{"compound": "YTh₃C₃O", "space_group": "Pm3̄m", "method": "r²SCAN", "heat of formation [eV/atom]": -1.1}
{"compound": "PdSn4", "space_group": "Ccce", "observed": "formation enthalpy -135 kJ/mol", "method": "r²SCAN", "heat of formation [eV/atom]": -0.1}
{"compound": "ZrNbO₂Cl₄", "space_group": "P1̄", "method": "r²SCAN+D4", "heat of formation [eV/atom]": -2.4}
{"compound": "HgICl", "space_group": "I2₁2₁2₁", "method": "HSE06+D3", "heat of formation [eV/atom]": -0.5}
{"compound": "CaAgBi", "space_group": "P6̄2m", "method": "r²SCAN", "heat of formation [eV/atom]": -0.7}
{"compound": "CuIn3P2S2", "space_group": "P-4m2", "method": "r²SCAN", "heat of formation [eV/atom]": -0.5}
{"compound": "Eu₂SnCl₆", "space_group": "Immm", "method": "r²SCAN+rVV10", "heat of formation [eV/atom]": -2.3}
{"compound": "LiCa₃Cu₂As₃", "space_group": "Amm2", "method": "r²SCAN", "heat of formation [eV/atom]": -1.0}
{"compound": "LuCI", "space_group": "C2/m", "method": "r²SCAN+rVV10", "heat of formation [eV/atom]": -1.0}
{"compound": "Nd2Ti2O7", "space_group": "P21", "method": "r²SCAN", "heat of formation [eV/atom]": -3.6}
{"compound": "CuSeCl₇", "space_group": "P1", "method": "r²SCAN", "heat of formation [eV/atom]": -0.5}
{"compound": "NaSc2BF2", "space_group": "P-3m1", "method": "r²SCAN", "heat of formation [eV/atom]": -2.0}
{"compound": "Sc₃CS₂", "space_group": "P3̄m1", "method": "r²SCAN", "heat of formation [eV/atom]": -1.7}
{"compound": "KZnSn", "space_group": "P6₃/mmc", "method": "r²SCAN+rVV10", "heat of formation [eV/atom]": -0.1}
{"compound": "ThB2", "space_group": "P6/mmm", "method": "r²SCAN", "heat of formation [eV/atom]": -0.5}
{"compound": "GeSbTe₂Cl", "space_group": "R3m", "method": "r²SCAN+rVV10", "heat of formation [eV/atom]": -0.3}
{"compound": "PbY₂Br₄Cl₄", "space_group": "C2/m", "method": "rev-vdW-DF2", "heat of formation [eV/atom]": -1.9}
{"compound": "Pd₂AgH₂", "space_group": "I4/mmm", "method": "r²SCAN", "heat of formation [eV/atom]": -0.1}
{"compound": "Rb2H2TeSe", "space_group": "Pm", "method": "r²SCAN+rVV10", "heat of formation [eV/atom]": -0.7}
{"compound": "Rb3Au7", "space_group": "Cmmm", "method": "r²SCAN", "heat of formation [eV/atom]": -0.3}
{"compound": "LiBF₄", "space_group": "I4₁/amd", "observed": "LiBF4 (P3121): formation enthalpy -1838.4 kJ/mol (298 K)", "method": "r²SCAN", "heat of formation [eV/atom]": -3.1}
{"compound": "YAuSe₂", "space_group": "R3̄m", "method": "r²SCAN+rVV10", "heat of formation [eV/atom]": -1.3}
{"compound": "Sc₃Zr₂Bi₃", "space_group": "P6₃/mcm", "method": "GGA-PBE", "heat of formation [eV/atom]": -0.5}
{"compound": "LuBeF₅", "space_group": "P4/n", "method": "r²SCAN", "heat of formation [eV/atom]": -4.0}